| crystal | symmetry | system | measured | functional | remark | result |
|---|---|---|---|---|---|---|
| cubic Ba2 O6 Ru1 | Fm-3m, #225 | - | - | r2SCAN meta-GGA | - | volume 15.1 Å³ per atom |
| triclinic Cu3 Mo1 | P-1, #2 | - | - | r2SCAN meta-GGA | - | volume 12.6 Å³ per atom |
| monoclinic Au2 Mo1 O6 Pt1 | C2, #5 | - | - | r2SCAN meta-GGA | - | density 8.53 g/cm³; energy above competing phases 44 meV/atom; cohesive energy 4.52 eV/atom |
| cubic Cd1 Ru1 Sc2 | Pm-3m, #221 | - | - | r²SCAN+rVV10 | - | volume 18.6 Å³ per atom |
| monoclinic Cu1 O3 Si1 | C2/c, #15 | - | Cu1 O3 Si1 (dehydrated dioptase, R-3): band gap 3.52 eV (powder, 300 K, UV-VIS reflectance) | r²SCAN+U | - | theoretical least direct gap 2.49 eV |
| LiBa4MnW2O12 | P3m1 | element: Mn | - | PBEsol+U+V | - | mean U by linear response 6.90 eV; mean V to the ligands by linear response 1.22 eV; d share of the valence-band top by PBEsol+U+V 12 % |
| MgGeP2 | I-42d | - | - | r2SCAN meta-GGA | - | shear modulus 35 GPa; Young's modulus 90 GPa |
| rhombohedral Cl1 F2 Na1 | R-3m, #166 | - | - | GW (G0W0@HSE06) | - | theoretical band gap 7.44 eV |
| triclinic Cu3 Hf1 O5 | P1, #1 | - | - | r2SCAN meta-GGA | - | volume 11.1 Å³ per atom |
| rhombohedral Ba1 F11 Fe1 Mn3 | R3, #146 | - | - | r2SCAN meta-GGA | - | energy of formation -2.99 eV per atom |
| monoclinic Cl1 Rh1 Se3 Si1 | P2₁/m, #11 | - | - | r²SCAN+rVV10 | - | energy of formation -0.66 eV per atom |
| NbO2 | I41/amd | - | - | r²SCANh | - | net moment 0.00 μB per atom |
| monoclinic Co1 Mn1 Pt1 | Cm, #8 | - | - | r2SCAN meta-GGA | - | energy of formation -0.21 eV per atom |
| MgTeO3 | Cmc21 | - | - | r²SCAN+rVV10 | - | volume 15.1 Å³ per atom |
| SrNi2C2 | Pm | - | - | r2SCAN meta-GGA | - | energy of formation -0.11 eV per atom |
| Zn₂SiO₄ phase II(110) surface | - | - | - | DFT (PBEsol) | - | ionization potential 7.72 eV |
| tetragonal La1 Pd2 Ti4 | P4/nmm, #129 | - | - | r2SCAN meta-GGA | the magnetic order is undecided | largest atomic moment 0.81 μB; magnetisation 0.12 T; size of the spin polarisation at Fermi level 20 %; lead of parallel spins over the best other order -19 meV per magnetic atom |
| monoclinic Cu12 Si11 V12 | C2/c, #15 | spin-unpolarized | - | r2SCAN meta-GGA | - | density 6.43 g/cm³; cohesive energy 4.74 eV/atom; states at Fermi level 0.607 per eV per atom |
| CuTiNbO5 | P21 | - | - | r2SCAN meta-GGA | - | volume 13.7 Å³ per atom |
| NiRh4Bi5 | Cmmm | - | - | r²SCAN+rVV10 | - | density 12.02 g/cm³; energy above competing phases 194 meV/atom; cohesive energy 4.09 eV/atom; states at Fermi level 0.68 per eV per atom |
| monoclinic Hf1 N3 Ta1 | C2/m, #12 | - | - | r2SCAN meta-GGA | - | theoretical least direct gap 2.29 eV |
| rhombohedral Ag1 Ba2 C1 | R-3m, #166 | - | - | r2SCAN meta-GGA | the magnetic order is undecided | largest atomic moment 0.06 μB; magnetisation 0.02 T; size of the spin polarisation at Fermi level 4 % |
| Bi3TcO7 | P21 | - | - | r2SCAN meta-GGA | - | energy of formation -1.38 eV per atom |
| monoclinic Ag4 S3 Zn1 | P2₁, #4 | - | - | r²SCAN+rVV10 | - | volume 18.8 Å³ per atom |